Computed values

[HSE] tilasite (MgCaAsO4F): theoretical width of the largest electronic gap close to E_F = 6.327 eV, theoretical occupied-unoccupied gap = 6.327 eV
[DD-RSH-CAM] In7Te10 (R32, No. 155), Al at the Te position (site 3 of 5), 1 in every 20 substituted: theoretical width of the largest electronic gap close to E_F = 1.048 eV, theoretical occupied-unoccupied gap = 1.048 eV, cell spin magnetic moment = 1 μ_B, largest local spin magnetic moment μ_spin = 0.178 μ_B
[HSE] Al4Ga2N3P3 (P3m1, No. 156): theoretical width of the largest electronic gap close to E_F = 0.234 eV, theoretical occupied-unoccupied gap = 0.234 eV
[HSE] antiferrodistortive TiSrO3, Pb at the Ti position, 1 in every 8 substituted: theoretical width of the largest electronic gap close to E_F = 3.504 eV, theoretical occupied-unoccupied gap = 3.504 eV [expt.: undoped TiSrO3 (perovskite, I4/mcm): band gap = 3.26 eV (single crystal, 3 K, optical absorption)]
[r²SCAN+D3(BJ)] AuKRbSb (P2_1/m, No. 11), Ca at the Rb position, 1 in every 8 substituted: theoretical width of the largest electronic gap close to E_F = 0.853 eV, theoretical occupied-unoccupied gap = 0.000 eV
[HSE] GaAlS3 (R32), Sb substituting for S (site 1 of 2), 1 in 24: theoretical width of the largest electronic gap close to E_F = 0.807 eV, theoretical occupied-unoccupied gap = 0.807 eV, cell spin magnetic moment = 1 μ_B, largest local spin magnetic moment μ_spin = 0.261 μ_B
[GGA-PBEsol] rhombohedral GaLaO3 (R-3c, No. 167), vanadium at the La position, 1 in every 6 substituted: theoretical width of the largest electronic gap close to E_F = 1.744 eV, theoretical occupied-unoccupied gap = 0.000 eV [expt.: undoped GaLaO3 (orthorhombic perovskite, Pnma): band gap = 4.4 eV]
[LDA] CuK2Br3 (Pnma, No. 62), I at the Br position (site 1 of 3), 1 in every 24 substituted: theoretical width of the largest electronic gap close to E_F = 2.014 eV, theoretical occupied-unoccupied gap = 2.014 eV